potassium tetrasilicate wadeite was studied in hybrid DFT (HSE06), where its theoretical band gap equals 6.59 eV. Ba3As2P (P-62m) was studied in hybrid DFT (HSE06), where its theoretical band gap equals 1.01 eV. pyrochlore neodymium zirconate was studied in DD-r2SCANH (remark: 4f levels left out), where its theoretical band gap equals 6.01 eV. Ag2MgGeO4 (Pc) was studied in hybrid DFT (HSE06), where its theoretical band gap equals 2.14 eV. CdCl2 (cadmium chloride) (I-42d) was studied in r2SCAN+rVV10, where its theoretical band gap equals 3.57 eV. Measurements on CdCl2 (R-3m) find a band gap of 6.4 eV (single crystal, near-normal-incidence reflectance). InAl2N3 (P6_3mc) was studied in TASK, where its theoretical band gap equals 2.38 eV. gudmundite (FeSbS) was studied in DFT (r2SCAN), where its theoretical band gap equals 0.84 eV. Within hybrid DFT (HSE06), Ca7AgV8O16 (C2) is found to have a theoretical band gap of 1.64 eV.